Simulation summary

We ran EAM (force field) on W$_{4}$Mo$_{3}$ [Fmm2] (remark: without LO-TO splitting) and found that its highest zone-center phonon frequency is 269 cm⁻¹. When InGaSb$_{2}$ [P3m1] ((10-10) biaxial strain, ε = -3%) is calculated with LDA (remark: without LO-TO splitting), the highest zone-center phonon frequency is 219 cm⁻¹. We ran r²SCAN on wurtzite mercury telluride (remark: without LO-TO splitting) and found that its highest zone-center phonon frequency is 134 cm⁻¹. When HgTe (zinc blende, F-43m) is measured, the highest zone-centre phonon is 116 cm⁻¹ (film, 1.5 K, resonant Raman scattering). We ran PET-OMat-S (machine-learned potential) on Fe3GeS4O [P-6m2] (remark: without LO-TO splitting) and found that its highest zone-center phonon frequency is 734 cm⁻¹. When SnGeSi$_{4}$ [P3m1] (uniaxial [1-100] strain of +1.5%) is calculated with MACE-MPA-0 (machine-learned potential) (remark: without LO-TO splitting), the highest zone-center phonon frequency is 394 cm⁻¹. When BaSrZr$_{2}$O$_{6}$ [R3m] is calculated with LDA (remark: without LO-TO splitting), the highest zone-center phonon frequency is 842 cm⁻¹. We ran vdW-DF-cx on wurtzite InN [P63mc] (+1.5% uniaxial strain along [0001]) (remark: without LO-TO splitting) and found that its highest zone-center phonon frequency is 535 cm⁻¹. In the lab, InN (F-43m) shows a highest zone-centre phonon of 457 cm⁻¹ (film, Raman scattering). We ran MACE-MPA-0 (machine-learned potential) on Ni$_{9}$Pt$_{2}$Mn [P4/mmm] (remark: without LO-TO splitting) and found that its highest zone-center phonon frequency is 240 cm⁻¹. We ran LDA on Pb$_{2}$HfZrO$_{6}$ [P4/mmm] (remark: without LO-TO splitting) and found that its highest zone-center phonon frequency is 789 cm⁻¹. We ran GGA-PBEsol on NaIO$_{2}$F$_{2}$ [Cmcm] (+2.4% biaxial strain in (010), no Poisson relaxation) (remark: without LO-TO splitting) and found that its highest zone-center phonon frequency is 831 cm⁻¹. We ran GGA-PBE on SnO$_{2}$ (tin dioxide) [P4$_{2}$/mnm] (using the WO$_{2}$ cell parameters) (remark: without LO-TO splitting) and found that its highest zone-center phonon frequency is 819 cm⁻¹. In the lab, unstrained SnO2 (P42/mnm) shows a highest zone-centre phonon of 781 cm⁻¹ (Raman). When Ti2CdPb [Pmmm] (+0.75% biaxial strain in the (001) plane) is calculated with PET-OMAD-S (machine-learned potential) (remark: without LO-TO splitting), the highest zone-center phonon frequency is 213 cm⁻¹. When Sc$_{5}$YN$_{6}$ [P4/mmm] is calculated with PET-OMat-S+D3(BJ) (machine-learned potential) (remark: without LO-TO splitting), the highest zone-center phonon frequency is 636 cm⁻¹. We ran optB88-vdW on CrSe$_{2}$ (chromium diselenide) [P-3m1] (remark: without LO-TO splitting) and found that its highest zone-center phonon frequency is 242 cm⁻¹. We ran LDA on monoclinic hafnium oxide (remark: without LO-TO splitting) and found that its highest zone-center phonon frequency is 783 cm⁻¹. When HfO2 (P21/c) is measured, the highest zone-centre phonon is 774 cm⁻¹ (monoclinic, highest Raman-active mode, Raman spectroscopy). When Ga₄TeSeS₂ [P3m1] (+0.8% biaxial strain in the (0001) plane) is calculated with PBE+D3(BJ) (remark: without LO-TO splitting), the highest zone-center phonon frequency is 322 cm⁻¹. When B2 TiRu [Pm-3m] (uniaxial [110] strain of +1.2%) is calculated with PW91 (remark: without LO-TO splitting), the highest zone-center phonon frequency is 218 cm⁻¹. When ZrMoN2 [P-3m1] is calculated with MACE-MPA-0 (machine-learned potential) (remark: without LO-TO splitting), the highest zone-center phonon frequency is 478 cm⁻¹. When zinc-blende GaP [F-43m] is calculated with PET-OMAD-S (machine-learned potential) (remark: without LO-TO splitting), the highest zone-center phonon frequency is 347 cm⁻¹. Experimentally, it has a highest zone-centre phonon of 367 cm⁻¹ (zinc blende, Raman spectroscopy). When AuInPtSn [F-43m] is calculated with MACE-MPA-0 (machine-learned potential) (remark: without LO-TO splitting), the highest zone-center phonon frequency is 109 cm⁻¹. We ran PET-OMAD-S (machine-learned potential) on zinc blende aluminum phosphide (remark: without LO-TO splitting) and found that its highest zone-center phonon frequency is 432 cm⁻¹. In the lab, it shows a zone-centre TO phonon of 54.5 meV (zincblende).